Computed values

tetragonal AuCsS2 in P4/mbm by DFT-HSE06 → lattice parameter a 8.189 Å, unit cell dimension c 3.583 Å, D_calc 5.446 g cm⁻³, mean nearest-neighbor separation 2.666 Å, average bond length from S to its 2 closest atoms 2.361 Å
tetragonal CaRhSi in P4/nmm by DFT-r2SCAN → lattice parameter a 4.114 Å, unit cell dimension c 6.947 Å, D_calc 4.833 g cm⁻³, mean nearest-neighbor separation 2.640 Å, average bond length from Rh to its 4 closest atoms 2.419 Å
tetragonal CrHf2Zn in P4/mmm by DFT-HSE06 → D(E) averaged from about 0.4 eV below to about 0.4 eV above E_F 0.701 states/eV per atom
orthorhombic CaPb2Se3 in Immm by DFT-HSE06 → D_calc 6.723 g cm⁻³, mean nearest-neighbor separation 3.020 Å, lattice parameter a 4.308 Å, lattice parameter b 6.103 Å, unit cell dimension c 12.99 Å, average bond length from Se to its 6 closest atoms 3.054 Å
rhombohedral CsCu3KP2Rb in R3m, SL with (m, n) = (1, 1) by PET-OMat-S+D3(BJ) (machine-learned potential) → bulk modulus B_0 27 GPa
LaPrS2Cl2 in P4mm, 1 + 1 superlattice by DFT-PBEsol → E_form -2.21 eV atom⁻¹
tetragonal Ba2OTe in P4/nmm by DSH → theoretical band-gap energy 3.20 eV; vs experiment: optical gap = 3.0 eV (approximate value)
monoclinic CaMgN3P in Cm, SL with (m, n) = (1, 1) by r2SCAN+rVV10 → onset of the high-absorption region (α ≥ 10/μm) 4.538 eV, reflectance (589 nm) 13.25 %, n(589 nm) 2.145, imaginary refractive index (589 nm) 0.000, n(193 nm) 2.505, imaginary refractive index (193 nm) 0.886
cubic Cr4HfTi in F-43m, SL with (m, n) = (1, 1) by MS-B86bl → D(E) averaged from about 0.4 eV below to about 0.4 eV above E_F 0.685 states/eV per atom
tetragonal AuPdPtTi in I-4m2 by SevenNet-l3i5 (machine-learned potential) → elastic tensor component C44 65.95 GPa, isotropic Poisson ratio (VRH) 0.386, polycrystalline P-wave velocity 4.207 km s⁻¹, transverse wave speed c_T in a polycrystalline solid 1.814 km s⁻¹, θ_D from the mean sound velocity 242.2 K
cubic Ga2IrRu in Fm-3m by vdW-DF2 → theoretical band-gap energy 0.00 eV
monoclinic RbSScSe in Pm, SL with (m, n) = (3, 3) by DFT-r2SCAN (remark: doubtful) → hole eff. mass (directional harmonic avg.) 0.586 m0
tetragonal CuNiRh8 in P4/mmm, SL with (m, n) = (1, 1) by MACE-MPA-0 (machine-learned potential) → Voigt–Reuss–Hill shear modulus 114.8 GPa, Young's modulus (Voigt–Reuss–Hill average) 297.2 GPa, isotropic Poisson ratio (VRH) 0.294, polycrystalline P-wave velocity 5.857 km s⁻¹, transverse wave speed c_T in a polycrystalline solid 3.164 km s⁻¹, θ_D from the mean sound velocity 439.6 K
cubic CGdRh3 in Pm-3m by DFT-PBEsol → theoretical band-gap energy 0.00 eV; vs experiment: band gap = 0 eV (metallic, no gap)
NiIr2Si2 in P-3m1 by DFT-PBEsol → D(E) averaged from about 0.4 eV below to about 0.4 eV above E_F 0.455 states/eV per atom
Cr4BC in P4/mbm, 2 + 2 superlattice by SevenNet-0 (machine-learned potential) → Voigt–Reuss–Hill shear modulus 101.5 GPa, Young's modulus (Voigt–Reuss–Hill average) 278.0 GPa, isotropic Poisson ratio (VRH) 0.369, polycrystalline P-wave velocity 8.335 km s⁻¹, transverse wave speed c_T in a polycrystalline solid 3.794 km s⁻¹, θ_D from the mean sound velocity 610.8 K
monoclinic BaH2In2Sn2Sr in Pc, SL with (m, n) = (2, 2) by DFT-HSE06 → volume 25.8 Å³/atom
tetragonal GeSiTa2V2 in P4mm by SevenNet-0 (machine-learned potential) → Voigt–Reuss–Hill shear modulus 28.44 GPa, Young's modulus (Voigt–Reuss–Hill average) 80.99 GPa, elastic tensor component C11 172.7 GPa, elastic tensor component C12 170.0 GPa, elastic tensor component C13 166.2 GPa, elastic tensor component C33 305.8 GPa
MnCoNi2 in P4/mmm by BLYP → D(E) averaged from about 0.4 eV below to about 0.4 eV above E_F 1.329 states/eV per atom, spin polarization near E_F 17.80 %, maximum spin magnetic moment on a single atom 2.559 μ_B
tetragonal CoFeP2Sr in I-4m2 by DFT-PBEsol → D(E) averaged from about 0.4 eV below to about 0.4 eV above E_F 0.504 states/eV per atom, Voigt–Reuss–Hill shear modulus 65.58 GPa, Young's modulus (Voigt–Reuss–Hill average) 162.2 GPa, elastic tensor component C11 241.1 GPa, elastic tensor component C12 73.05 GPa, elastic tensor component C13 62.17 GPa
antiperovskite Lu3AlC in Pm-3m by DFT-PBEsol → E_form -0.48 eV atom⁻¹
trigonal Cu2Pd3Zn in P-3m1 by DFT-PBEsol → E_form -0.32 eV atom⁻¹
orthorhombic CoFePt2 in Pmm2 by EAM (force field) → Voigt–Reuss–Hill shear modulus 61.90 GPa, Young's modulus (Voigt–Reuss–Hill average) 169.8 GPa, ω_max(Γ) of the simulation cell 247.9 cm-1, isotropic Poisson ratio (VRH) 0.372, polycrystalline P-wave velocity 4.319 km s⁻¹, transverse wave speed c_T in a polycrystalline solid 1.950 km s⁻¹
tetragonal NiPt2Zn in P4/mmm by DFT-r2SCAN → volume 13.6 Å³/atom
La2C2N4BrCl in P-1, 2 + 2 superlattice by DFT-r2SCAN → volume 16.5 Å³/atom
orthorhombic NiRh2W in Amm2 by r2SCAN-L (remark: doubtful: it includes the strain energy of another functional's geometry) → E_form -0.16 eV atom⁻¹
orthorhombic AlGaPt2Rh in Cmmm, SL with (m, n) = (1, 1) by MGGAC → theoretical band-gap energy 0.00 eV
monoclinic As4BeGeHgSi in P2, SL with (m, n) = (2, 2) by DFT-PBEsol → volume 21.8 Å³/atom
Mo2S2SeTe in P3m1 by LAK (remark: doubtful: it includes the strain energy of another functional's geometry) → E_form -0.65 eV atom⁻¹
orthorhombic Ge3SiTa2 in Amm2 by SCAN → theoretical band-gap energy 0.00 eV; vs experiment: TaGe1.5Si0.5 (alloy): band gap = 0 eV (metallic, no gap)
tetragonal BaCoGa2Mg in P4/mmm by WC → theoretical band-gap energy 0.00 eV
W8CoNi in P4/m, 1 + 1 superlattice by optPBE-vdW → magnetic moment per atom 0.16 μ_B/atom